- ZrBeSi (P63/mmc), -3% biaxial strain in the (11-20) plane: SCAN volume 13.8 Å³ per atom
- BaCaTi2O6 (I-42m), +3.6% biaxial strain in the (100) plane: DFT-PBEsol volume 12.4 Å³ per atom
- 3R-InCuO2: DFT-PBE volume 14.3 Å³ per atom [measured: volume 13.60 Å³/atom (diffraction)]
- Ba2HfZrO6 (Fm-3m), -1% biaxial strain in the (001) plane: DFT-PBEsol volume 14.3 Å³ per atom
- Bi2OSBr2 (P-4m2): MACE-MPA-0+D3(BJ) (machine-learned potential) volume 23.4 Å³ per atom
- Fe3O4 (Fd-3m): DFT-PBEsol (remark: not the ground state) volume 9.4 Å³ per atom [measured: volume 10.50 Å³/atom (diffraction)]
- beta-Tl: DFT-PBE volume 31.3 Å³ per atom [measured: volume 29.25 Å³/atom (diffraction)]
- WMo3STe7 (Pm): rev-vdW-DF2 volume 24.7 Å³ per atom
- Nd2O3 (P-3m1), +0.5% biaxial strain in the (0001) plane: rigid-ion Morse (force field) volume 15.7 Å³ per atom [measured: unstrained Nd2O3 (P321): volume 15.35 Å³/atom (diffraction)]
- CdHgZn2Te4 (R3m), +0.75% biaxial strain in the (0001) plane: PET-OMAD-S (machine-learned potential) volume 31.5 Å³ per atom
- LaHo3N4 (Pm-3m): SevenNet-l3i5 (machine-learned potential) volume 15.6 Å³ per atom
- LiRhIn2 (Fm-3m): LDA+SOC volume 16.1 Å³ per atom